C4H10DyN3O12 (P-1): theory against experiment

Volume: experiment: 9.94 Å³/atom (296 K, diffraction) | calculated: r2SCAN+rVV10 9.4 Å³/atom